Crystal & Symmetry & System & Functional & Remark & Result & measured \\
\hline
IrPd$_2$NiGe$_2$ & P-4m2 & (0 0 1) slab, thickness t = 12.9 Å & PBE & - & mean distance to the nearest neighbour 2.499 Å; distance between the film's outermost nuclei 10.72 Å; shortest distance between two atoms 2.448 Å & - \\
HfZr$_2$N$_3$ & I4/mmm & (1 1 0) slab, thickness t = 9.2 Å & r2SCAN & - & density of states within about 0.2 eV of the Fermi level 0.380 states/eV per atom & - \\
In$_2$AlSb$_3$ & P3m1 & neutral Vac$_{Al}$, 24-atom cell, μ$_i$ = μ$_i$(pure element) & MACE-MPA-0 (machine-learned potential) & - & formation energy 1.34 eV & - \\
FeVO4 & Cmcm & - & vdW-DF-cx & not the ground state; doubtful: the moment doesn't fit the electron count, so bands are partly filled on this k-mesh & largest spin moment on one atom 3.946 μB & FeVO4 (P-1): ordered moment 4.51 μB (for Fe, the largest of three sites, along the ellipse's major axis, at 2 K, by neutron diffraction) \\
NiTiCl$_6$ & R3 & freestanding sheet, layer count 1 & PBE+D3(BJ) & - & largest spin moment on one atom 1.421 μB & - \\
CdNiO$_2$ & R-3m & neutral Vac$_{Cd}$, 32-atom cell, μ$_i$ = μ$_i$(pure element) & PBE & doubtful & formation energy 0.93 eV & - \\
InGaTe$_2$ & P6$_3$mc & freestanding sheet, thickness of 2 layers & r2SCAN+rVV10 & doubtful & ionization potential 5.12 eV & - \\
HfWN$_2$ & P-6m2 & (11-20) slab, thickness t = 8.8 Å & PBE & - & work function 4.20 eV & - \\